Within HSE06, SrBe3O4 in P-62c is found to have a theoretical lowest direct bandgap of 5.626 eV.
tetragonal HfZrO$_4$ in P$\bar{4}$m2, #115 (biaxially strained by -1% in the (001) plane) was studied in HSE06@PBE, where its theoretical lowest direct bandgap equals 6.410 eV.
Within r2SCAN, trigonal Ga$_2$InScS$_6$ in P$\bar{3}$m1, #164 is found to have a theoretical lowest direct bandgap of 0.370 eV.
Within PBEsol, HfTi2O6 in I4/mmm is found to have a theoretical lowest direct bandgap of 1.264 eV.
Experiment gives unstrained CdS (P63mc) a band gap of 2.4 eV (295 K). wurtzite CdS in P63mc (+2% uniaxial strain along [11-20], other dimensions held) was studied in PBE+D3(BJ), where its theoretical lowest direct bandgap equals 1.093 eV.
Within PBE+D3(BJ), Mo2SeTe3 in P3m1 (-2.25% biaxial strain in the (0001) plane, other dimensions held) is found to have a theoretical lowest direct bandgap of 0.934 eV.
Measurements on unstrained ZnLiN (F-43m) find a band gap of 1.91 eV (at an unstated temperature). Nowotny–Juza ZnLiN (biaxially strained by -0.8% in the (110) plane) was studied in HSE06@PBE, where its theoretical lowest direct bandgap equals 1.974 eV.
Within PBE0@PBE, rhombohedral NbTaLi$_2$O$_6$ in R$\bar{3}$, #148 ((0001) in-plane biaxial strain of +4.5%, no out-of-plane cell relaxation) is found to have a theoretical lowest direct bandgap of 5.313 eV.
Within r2SCAN, cubic Li$_2$O in Fm$\bar{3}$m, #225 (biaxially strained by +2.4% in the (110) plane) is found to have a theoretical lowest direct bandgap of 6.029 eV.
Within HSE06@PBE, triclinic SnGeSi$_2$O$_8$ in P1, #1 (biaxially strained by -1.2% in the (001) plane) is found to have a theoretical lowest direct bandgap of 5.018 eV.
In the lab, Al3GaO6 (alloy, R-3c) shows a band gap of 7.88 eV (film, XPS energy-loss onset). rhombohedral Al$_3$GaO$_6$ in R3, #146 (strained +1.5% in shear between [11$\bar{2}$0] and [1$\bar{1}$00]) was studied in HSE06@PBE, where its theoretical lowest direct bandgap equals 6.696 eV.
Within optB88-vdW, trigonal In$_3$P$_2$As in P3m1, #156 (remark: doubtful: the gap is so narrow that the bands may be crossed or inverted) is found to have a theoretical lowest direct bandgap of 0.111 eV.
Measurements on WSSe (alloy, P63/mmc) find an optical gap of 1.77 eV (1 layer, micro-photoluminescence peak). 2H-WSSe was studied in PBE0@PBE, where its theoretical lowest direct bandgap equals 2.914 eV.
Within BLYP, rhombohedral SnCo$_2$CaO$_6$ in R32, #155 (remark: doubtful: the gap is so narrow that the bands may be crossed or inverted) is found to have a theoretical lowest direct bandgap of 0.223 eV.
Within PBEsol, monoclinic Sn$_2$K$_2$Se$_5$ in C2/c, #15 (at 1.5 GPa) is found to have a theoretical lowest direct bandgap of 1.070 eV.
Within RPBE, tetragonal TiHfSn$_2$O$_6$ in P4/mmm, #123 is found to have a theoretical lowest direct bandgap of 1.207 eV.
trigonal InGa$_2$N$_3$ in P$\bar{3}$m1, #164 was studied in GW (G0W0 from LDA), where its theoretical lowest direct bandgap equals 1.862 eV.
monoclinic BiNaO$_2$ in C2/c, #15 (-1.5% strain applied along the [001] axis) was studied in HSE06@PBE, where its theoretical lowest direct bandgap equals 2.029 eV.
Within PBEsol0, trigonal Ge$_2$SnC$_3$ in P3m1, #156 is found to have a theoretical lowest direct bandgap of 2.341 eV.
orthorhombic AlBN$_2$ in Pmm2, #25 was studied in HSE06@PBE, where its theoretical lowest direct bandgap equals 3.828 eV.
In experiments on TiSrO3 (cubic perovskite), the smallest direct gap is 3.75 eV (Γ-Γ). tetragonal TiSrO$_3$ in P4mm, #99 was studied in PBEsol, where its theoretical lowest direct bandgap equals 2.237 eV.
As measured, unstrained SnS (orthorhombic alpha, Pnma) has a smallest direct gap of 1.5 eV. Within HSE06@PBE, β-SnS (+1.2% strain applied along the [001] axis) is found to have a theoretical lowest direct bandgap of 1.049 eV.
Experimentally, unstrained Ge2SSe (alloy, Pnma) has a smallest direct gap of 1.38 eV (polarised absorption and photoreflectance). monoclinic Ge$_2$SSe in Pm, #6 (biaxially strained by +3% in the (001) plane) was studied in HSE06@PBE, where its theoretical lowest direct bandgap equals 1.746 eV.
Within PBEsol, rhombohedral AlScO$_3$ in R32, #155 is found to have a theoretical lowest direct bandgap of 4.524 eV.